Calculated properties

compound & symmetry & case & expt. & theory & computed direct band gap [eV] \\
\hline
tetragonal Ga$_{3}$P$_{2}$Sb & I-4m2 & under 6 GPa & Ga3P2Sb (alloy, F-43m): band gap = 1.65 eV (film) & hybrid DFT (HSE06) & 1.345 \\
rhombohedral MgZn$_{4}$SeTe$_{4}$ & R3m & under 4 GPa & - & DD-RSH-CAM & 2.230 \\
tetragonal Sr$_{2}$GeSiN$_{4}$ & I-4 & - & - & hybrid DFT (HSE06) & 4.807 \\
cubic ordered Mg$_{0.75}$Hg$_{0.25}$S & P-43m & - & - & DFT (r2SCAN) & 2.393 \\